Computed values

Calculations on the Ga3NP2 (100) surface (I-4m2) (5.5 Å film) with DFT (PBEsol) yield a fraction of incident light absorbed by the unsupported film at 589 nm of 3.557 % and a fraction of incident light absorbed by the unsupported film at 193 nm of 12.84 %.
Calculations on a Ba(Cs) center in CsCaHF2 (P4/mmm) (1 in 8) with DFT (r2SCAN) (remark: doubtful) yield a total spin moment per cell of 0.406 μ_B and a largest on-site spin moment of 0.042 μ_B.
With DFT (LDA), we obtain for a Zr(Mg)^× center (site 4 of 5) in Ca-Mg-Zr compound CaMg14Zr (P4/mmm) (32-atom cell) an electronic density of states near the Fermi level (within about 0.4 eV) of 0.620 states/eV per atom.
Calculations on Sc6MoAs2 (P-62m) with DFT (r2SCAN) yield a formation energy from the elements of -0.77 eV per atom.
Calculations on a (010) film of Co5NiGa6 (about 12 Å thick ({110} on the underlying cubic axes), with Rh for the outermost Co) with hybrid DFT (HSE06) yield an electronic density of states near the Fermi level (within about 0.2 eV) of 0.234 states/eV per atom.
Calculations on the (11-20) surface of InGa2B2P5 (R3m) (7.3 Å film) with hybrid DFT (HSE06) yield an average nearest-neighbour interatomic distance of 2.115 Å, a vertical distance between the film's topmost and bottommost nuclei of 6.553 Å and a min. internuclear distance of 1.919 Å.
Calculations on the Sc6GeTe5 (010) surface (C2/m) (18.3 Å film) with DFT (r2SCAN) yield an average nearest-neighbour interatomic distance of 2.760 Å, a vertical distance between the film's topmost and bottommost nuclei of 16.86 Å and a min. internuclear distance of 2.578 Å.
Calculations on Sn4SSe7 (Cm) with PET-OMat-S+D3(BJ) (machine-learned potential) yield a volume of 25.4 Å³/atom.
Calculations on Mg substituting for Ti in Ti2NbTa2C5 (R-3m) (1 in 8) with r²SCAN+D3(BJ)-ATM yield a substitutional energy of 3.34 eV.
With DFT (r2SCAN), we obtain for Cu3O (P-31m) an electronic density of states near the Fermi level (within about 0.4 eV) of 0.240 states/eV per atom.
Calculations on an Y(Sn)^× center in Y-Al-Sn compound YAl4Sn (F-43m) (48-atom cell, from the pure elements) with optB88-vdW (remark: doubtful: it includes the strain energy of another functional's geometry) yield a formation energy E_f of -2.48 eV.
With DFT (r2SCAN), we obtain for a V(Cl)^× center in CoCNO2H5Cl2 (C2/c) (48-atom cell) a total spin moment per cell of 11 μ_B and a largest on-site spin moment of 2.521 μ_B.
In experiments on PdCu (Pm-3m), the formation enthalpy is -25.3 kJ/mol. With MACE-MPA-0 (machine-learned potential), we obtain for the Pd-Cu compound PdCu (R-3m) a formation energy from the elements of -0.09 eV per atom.
When Tl2HfSe3 (P21/m) is measured, the volume is 27.78 Å³/atom (296 K, diffraction). With r²SCAN+rVV10, we obtain for Tl2HfSe3 (thallium hafnium selenide) (P21/m) a volume of 27.8 Å³/atom.
With DFT (r2SCAN), we obtain for the Cu-Ag-Al compound Cu3Ag3Al2 (Pmm2) an electronic density of states near the Fermi level (within about 0.4 eV) of 0.283 states/eV per atom.
Calculations on the (100) surface of YAgS2 (C2) (13.3 Å film) with hybrid DFT (HSE06) yield a calculated Eg^dir of 2.734 eV.
Calculations on the (010) surface of PtPd5Cu6 (Cmmm) (12.6 Å film) with DFT (r2SCAN) yield a surface energy σ of 1.66 J m⁻².
Calculations on the Mn-Ir-Al compound MnIr2Al3 (P4/mmm) with DFT (PBEsol) yield a net spin moment of 0.26 μ_B/atom.
With r²SCAN+D3(BJ), we obtain for Hf2Sn2S3Se5 (P3m1) an a-axis lattice constant of 3.735 Å and a c-axis lattice parameter of 24.47 Å.
With r²SCAN+D3(BJ)-ATM, we obtain for a Sr(i)^× center in NaSrVF6 (sodium strontium vanadium fluoride) (P312) (27-atom cell) a calculated largest energy gap near the Fermi level of 4.589 eV and a calculated E_LUMO − E_HOMO of 0.000 eV.
With hybrid DFT (HSE06), we obtain for a Re(Ge) center in LiNbO3-type zinc metagermanate (R3c) (1 in 8) a substitutional energy of 1.19 eV.
Calculations on the Ta-Co compound TaCo3 (I4/mmm) with DFT (PBEsol) yield an electronic density of states near the Fermi level (within about 0.4 eV) of 1.210 states/eV per atom, an electron spin polarization in an energy window around EF of -28.14 % and a largest on-site spin moment of 0.898 μ_B.
With DFT (r2SCAN), we obtain for a V(O)^× center (site 3 of 4) in Lu2Si2O7 (lutetium pyrosilicate) (P41212) (44-atom cell, from the pure elements) a formation energy E_f of 6.11 eV.
Calculations on a neutral Lu interstitial in KLuW2O8 (C2/c) (48-atom cell) with WC yield a calculated largest energy gap near the Fermi level of 2.702 eV and a calculated E_LUMO − E_HOMO of 0.000 eV.